cubic GdAuPb in F-43m / PBE / volume 27 Å³ per atom [experiment: volume 25.91 Å³/atom (diffraction)]
TlFeO2 in Ima2 / r²SCAN+U / volume 16 Å³ per atom
monoclinic Pd2BeAl in P2_1 / r²SCAN / volume 13 Å³ per atom
tetragonal Th2PaO6 in I4/mmm / r²SCAN / volume 14 Å³ per atom
monoclinic YCuAl2 in Cm / r²SCAN / volume 18 Å³ per atom
monoclinic MnVCl6 in C2 / r²SCAN+U / volume 25 Å³ per atom
RbMnAs in P4/nmm / r²SCAN / volume 27 Å³ per atom [experiment: volume 26.02 Å³/atom (diffraction)]
tetragonal AlV2S4 in I4_1/amd / r²SCAN / volume 18 Å³ per atom
Li2TaIr4Al in P4/mmm / PBE / volume 14 Å³ per atom
rhombohedral NdPmN2 in R-3m / r²SCAN+rVV10 / volume 17 Å³ per atom
tetragonal (PH4)(HF2) in P-42_1m / r²SCAN+D4 / volume 9 Å³ per atom
rhombohedral U2AsP in R-3m / PBE / volume 23 Å³ per atom